We ran r2SCAN on orthorhombic LiCsI2 (Immm, No. 71) and found that its conduction-band effective mass is 0.37 mₑ.

When rhombohedral GdFClI (R3m, No. 160) is calculated with r²SCAN+D3(BJ), the c44 is 6.40 GPa, the maximum local spin moment is 6.947 μ_B and the ν (Hill average) is 0.285.

When monoclinic Rb2TeBr4I2 (C2/m, No. 12) is calculated with v2-sregTM, the conduction-band effective mass is 0.47 mₑ.

When cubic AlNiPdTi (F-43m, No. 216) is calculated with LDA, the mean atomic volume is 13 Å³/atom.

When monoclinic HfLi2Sr2Se5 (C2/m, No. 12) (-1% equibiaxial strain in (001)) is calculated with HSE06, the calculated direct gap Eg,dir is 1.848 eV, the strain energy per atom is 1.474 meV per atom and the mean in-plane normal stress in the tension-positive convention is -0.976 GPa.

We ran HSE06 on monoclinic ZnMgCdSSe2 (Cc, No. 9) (+1.5% [010] uniaxial strain) and found that its calculated band gap Eg is 2.6 eV.

When triclinic SbBr3 (P-1, No. 2) is calculated with PBEsol+D3(BJ) (remark: doubtful; without LO-TO splitting), the top zone-centre optical mode is 213 1/cm.

We ran PBEsol on Ge3C (P63mc) and found that its mean atomic volume is 17 Å³/atom.

When montroydite (HgO) (Pnma) (-1% biaxial strain in the (001) plane) is calculated with evGW0@r²SCAN, the calculated band gap Eg is 2.9 eV. In experiments on unstrained HgO (montroydite, Pnma), the band gap is 1.9 eV.

When rhombohedral KCO3 (R-3c, No. 167) is calculated with SevenNet-0 (machine-learned potential), the mean atomic volume is 18 Å³/atom. Measurements on KCO3 (P21/c) find a volume of 15.33 Å³/atom (diffraction).

We ran HSE06 on InAl3Sb4 (P-43m) and found that its calculated direct gap Eg,dir is 1.522 eV.

When tetragonal In2AlMg (I-4m2, No. 119) (-1.5% equibiaxial strain in (001)) is calculated with LDA, the mean atomic volume is 21 Å³/atom.

We ran TPSSh on tetragonal Ga2AlPAs2 (I-4m2, No. 119) (+3% strain along the [100] axis, no transverse cell relaxation) and found that its calculated direct gap Eg,dir is 1.759 eV.

When monoclinic BiSeBr (P21/m, No. 11) is calculated with HSE06+D3, the calculated band gap Eg is 1.9 eV. As measured, BiSeBr (Pnma) has an optical gap of 1.5 eV (light polarised E parallel to c).

When cubic WV4Hf (F-43m, No. 216) is calculated with HSE03, the calculated band gap Eg is 0.0 eV.

When orthorhombic Cu2YLa (Amm2, No. 38) is calculated with WC (remark: doubtful: it includes the strain energy of another functional's geometry), the formation energy is -0.2 eV per atom.

When stannite CdCu2SiTe4 (I-42m, No. 121) is calculated with HSE06, the calculated band gap Eg is 1.3 eV.

We ran r²SCAN+D3(BJ) on monoclinic KHS (P21/m, No. 11) (+2.4% equibiaxial strain in (001)) and found that its mean atomic volume is 23 Å³/atom.

We ran HSE06 on rhombohedral SnLa2PbO6 (R3, No. 146) and found that its conduction-band effective mass is 1.23 mₑ.

We ran mBEEF on tetragonal TiSiO4 (I-4m2, No. 119) and found that its formation energy is -3.0 eV per atom.

We ran TASK on NaTlSSe (I212121) and found that its harmonic mean of the directional hole effective masses is 0.793 mₑ.

When tetragonal WMo2TaN2 (P4mm, No. 99) is calculated with HSE06, the calculated band gap Eg is 0.0 eV.

We ran r2SCAN on rhombohedral Ga4NP3 (R3m, No. 160) and found that its mean atomic volume is 18 Å³/atom.

When hexagonal TaZrP (P-62m, No. 189) is calculated with r2SCAN, the N(E) within ~0.2 eV of EF is 0.837 states/eV per atom.

We ran MACE-MPA-0 (machine-learned potential) on orthorhombic MoWNb2 (Cmm2, No. 35) and found that its lowest ω_opt(Γ) (< 0 if imaginary) is 84.65 1/cm.

When orthorhombic AgYTe2 (P212121, No. 19) is calculated with HSE06, the mean atomic volume is 30 Å³/atom.

When tetragonal RaLi2GeSe4 (I-42m, No. 121) is calculated with PET-MAD-S 1.6 (machine-learned potential), the G_VRH is 15.47 GPa, the Young's modulus (Voigt–Reuss–Hill average) is 41.11 GPa, the c11 is 57.62 GPa, the c12 is 30.11 GPa, the c13 is 32.52 GPa and the c33 is 53.55 GPa.

When triclinic Al2CdSeTe3 (P1, No. 1) (-1.5% [010] uniaxial strain) is calculated with PET-OMat-S (machine-learned potential), the mean atomic volume is 32 Å³/atom.

We ran r2SCAN on GaAl2P3 (I-4m2) (-2% biaxial strain in the (001) plane) (remark: without LO-TO splitting) and found that its top zone-centre optical mode is 476 1/cm.

When AlAs (+1.5% equibiaxial strain in (110)) is calculated with evGW0@r²SCAN, the calculated band gap Eg is 2.1 eV. Experiment gives unstrained AlAs (F-43m) a band gap of 2.16 eV (approximate).

We ran PBEsol on orthorhombic GaTiSi (Cmcm, No. 63) and found that its electrical resistivity at 300 K is 19 μΩ·cm.

We ran HLE17 on tetragonal SnGaCuTe4 (I-4, No. 82) (remark: doubtful) and found that its conduction-band effective mass is 0.53 mₑ.